Simulation summary

According to PBEsol, the (010) surface of hafnium cobalt nickel silicide Hf₂CoNi₃Si₄ [Cm, monoclinic] (slab thickness = 3.7 Å) (remark: doubtful: the cells may differ in a second way, such as a distortion that only some of them made, so their differences needn't come from the stated change) has a total DOS at the Fermi energy of 0.498 states/eV per atom.
At the PBEsol level, the B1 LuN (001) surface (slab thickness = 14.1 Å) shows an E_vac − E_CBM of 3.3 eV.
According to PBEsol, Ga substituting for C in ZnCdC2O6 [R-3] (12.5% Ga) (remark: doubtful) has a unit-cell parameter c of 15.58 Å.
According to r2SCAN, the (110) surface of HgTe [F-43m] (11.8 Å film) has an ionisation energy of 5.1 eV. In the lab, HgTe (F-43m) shows an ionisation energy of 5.5 eV (photoelectric threshold).
At the HSE06@PBE level, the (100) surface of sodium magnesium chloride Na₂MgCl₄ [Pbam, orthorhombic] (slab thickness = 13.7 Å) shows an E_vac − E_CBM of 2.5 eV.
At the LDA level, the (010) surface of marcasite FeTe2 [Pnnm] (15.6 Å film) (remark: doubtful) shows an electron work function of 5.0 eV.
According to HSE06@PBE, Mo2 Se3 Te1 [P3m1, trigonal] has a calculated largest spacing between adjacent energy levels near the Fermi level of 1.041 eV and a calculated HOMO-LUMO energy gap ΔEHL of 1.041 eV. In the lab, Mo2 Se3 Te1 (alloy, P63/mmc) shows an optical gap of 1.42 eV (1 layer, photoluminescence peak).
According to PBEsol, the (110) surface of thallium tungsten chloride Tl₂WCl₆ [Fm-3m, cubic] (slab thickness = 7.1 Å) has a calculated E_gap of 0.0 eV.
According to r2SCAN, Cd1 Hg1 S1 Se1 [R3m, rhombohedral] has a calculated HOMO-LUMO energy gap ΔEHL of 0.112 eV.
At the revPBE level, S4 Si1 Sn1 [I-4, tetragonal] shows an energy relative to the composition-weighted average of SnS₂ and SiS₂ in their I-42d forms of -17.73 meV/atom.
According to LDA, a neutral F interstitial in TiMoS2Se2 [P3m1] (24-atom cell) has an electronic DOS in a window of about ±0.4 eV centered on the Fermi energy of 0.230 states/eV per atom.
According to PBE, the (11-20) surface of indium aluminum sulfide InAlS₃ [R3c, rhombohedral] (slab thickness = 6.4 Å) has an ionisation energy of 6.1 eV.
According to PBEsol, the (110) surface of ScInN2 [P4/mmm] (9.1 Å film) has a specific surface energy of 1.0 J m-2.
According to PBEsol, fcc Mg has a cell volume per atom of 23 Å³/atom. In experiments on Mg (P63/mmc), the volume is 23.79 Å³/atom (diffraction).
At the PBEsol level, the (100) surface of indium gallium arsenide InGa₂As₃ [Imm2, orthorhombic] (slab thickness = 6.1 Å) shows a specific surface energy of 0.7 J m-2.
According to PW91, Nb₆AlIn intermetallic [Pm-3, cubic] has a cell volume per atom of 18 Å³/atom.
According to PBE, Ga substituting for Sn (site 2 of 2) in Sn3GeO8 [Immm] (1 in 6) has an energy of substitution of 1.5 eV.
According to rev-vdW-DF2, a 2D slab of sodium rhenium iodide Na₂ReI₆ [R-3, rhombohedral] (thickness of 2 layers) has an E_vac − E_CBM of 5.3 eV.
At the PBE+D3(BJ) level, BiSbSeTe2 [R3m] shows a lowest optical phonon frequency at Γ (imaginary shown as negative) of 45.12 1/cm.
According to LDA, Ag2HgSiTe4 [I-42m] has a cell volume per atom of 29 Å³/atom.
According to r2SCAN, the (100) surface of iron cobalt boride FeCoB₂ [I-4m2, tetragonal] (slab thickness = 4.4 Å) (remark: doubtful: it includes the strain energy of another functional's geometry) has a specific surface energy of 3.3 J m-2.
According to PBE, an Al substitutional on Ge (Al_Ge) (site 2 of 2) in Ge2 Hf1 O8 Zr1 [I-4, tetragonal] (1 of 4 replaced) has a lattice parameter a of 4.911 Å, a unit-cell parameter c of 10.62 Å, a mean distance between the dopant and its 4 nearest neighbours of 1.814 Å and a relative change in volume per atom of -0.225 %.
At the LDA level, the (11-20) surface of GaAlAs2 [P3m1] (12.0 Å film) shows an E_vac − E_CBM of 4.1 eV.
At the GFN1-xTB (tight binding) level, Ge3 Si1 [P-4m2, tetragonal] shows a K0 of 73 GPa.